| Formula | Symmetry | System | Functional | Theoretical energy band gap [eV] | observed |
|---|---|---|---|---|---|
| Sr2Sb2Te | - | (101) surface slab, ~12 Å thick, indexed on the ordered crystal's axes, outermost Sb replaced by Bi | HSEsol+SOC | 0.4 | - |
| (010)-oriented Zn2HgTe3 surface | Imm2 | 19.7 Å slab | DFT-LDA | 0.7 | - |
| (100)-oriented Ca4SrS5 surface | C2/m | 11.6 Å slab | HISS | 2.5 | - |
| PbSr3Ge2Se8 | C2 | - | GGA-PBEsol | 1.4 | - |
| Ag3Ge | P6_3/mmc | - | r2SCAN-L | 0.0 | - |
| Co2RuPdCu3 | Fmm2 | - | GGA-PBEsol | 0.0 | - |
| MgZn3S4 | Cm | (010) surface, 9.6 Å film | r²SCAN | 3.3 | Zn0.75Mg0.25S (alloy, P63mc): band gap 3.95 eV (film, 300 K, optical transmission) |
| In2SnSe | I-42d | (110) surface, 6.7 Å film | HSE | 0.6 | - |
| (100)-oriented AgCoY4 surface | C2/c | 12.2 Å slab | HISS | 0.0 | - |
| (100)-oriented GaAuNi2 surface | Pmma | 8.9 Å slab | HSEsol | 0.0 | - |
| (110)-oriented CaC4O4 surface | I4_1/amd | 4.9 Å slab | GGA-PBEsol | 3.5 | - |
| (11-20)-oriented TiZrHf2N4 surface | R-3m | 7.9 Å slab | HSE | 0.0 | - |
| Ca3SnPb2Hg3O6Cl6 | Cm | - | HSE | 3.3 | - |
| BiZnMgSbN4 | Pc | - | B3LYP | 2.1 | - |
| Al5S6 | C2/m | - | HSE | 0.0 | - |
| BiAs3 | R-3m | - | HSE | 0.0 | - |
| (110)-oriented MoW4Nb3 surface | P4mm | 9.0 Å slab | HSE | 0.0 | - |
| (100)-oriented MgCaSb surface | I4/mmm | 6.6 Å slab | HISS | 0.0 | - |
| HfY2MgO6 | P2_1/c | - | HISS | 7.4 | - |
| (101)-oriented TaZr2Ge2 surface | P4/mbm | 9.9 Å slab | r2SCAN+SOC | 0.0 | - |
| (11-20)-oriented GePbC surface | P-3m1 | 7.7 Å slab | DFT-LDA | 0.0 | - |
| (010)-oriented InWO4 surface | Cmmm | 7.0 Å slab | HSEsol | 0.0 | - |
| CuAgYLa | - | (110) surface slab, approximately 8 Å thick | MS1 | 0.0 | - |
| TiNa2O3 | - | (001) surface slab, about 8 Å thick, with potassium in place of the outermost sodium | MGGAC | 4.1 | - |
| (100)-oriented Al2Ga3P5 surface | Imm2 | 5.8 Å slab | r²SCAN | 0.7 | - |
| HfTiSnSe6 | Cm | - | rev-vdW-DF2 | 0.0 | - |
| HfVGe | P4/nmm | (100) surface, 7.3 Å film | GGA-PBEsol | 0.0 | - |
| Cs2LiCrBr6 | P-3m1 | (10-10) surface, 12.9 Å film | HSE | 2.9 | - |
| IrBa2O3 | Immm | - | HSE | 0.0 | - |
| SnMn2F6 | P-31m | - | HISS | 4.7 | - |
| MoNb2Si2 | P4/mbm | - | HSE | 0.0 | - |
| CoRh2W | - | (100) surface slab, ~8 Å thick ({0001} of the parent hexagonal lattice) | HSE | 0.0 | - |